Simulation summary

[LDA] Mg3ZnO4 (P4/mmm) (remark: doubtful): ν (Hill average) = 0.226, longitudinal acoustic velocity (polycrystalline average) = 8.537 km/s
[PBEsol] Ti2Si3C5 (R3m): bulk elastic modulus = 196 GPa
[PET-OMat-S+D3(BJ) (machine-learned potential)] Bi2O2Se (I4/mmm), -1.6% [001] uniaxial strain: average volume per atom = 18.2 Å³ per atom [experimental value: unstrained Bi2O2Se (I4/mmm): volume 18.49 Å³/atom (diffraction)]
[r2SCAN+SOC] Th2Ge (I4/mcm): average volume per atom = 27.9 Å³ per atom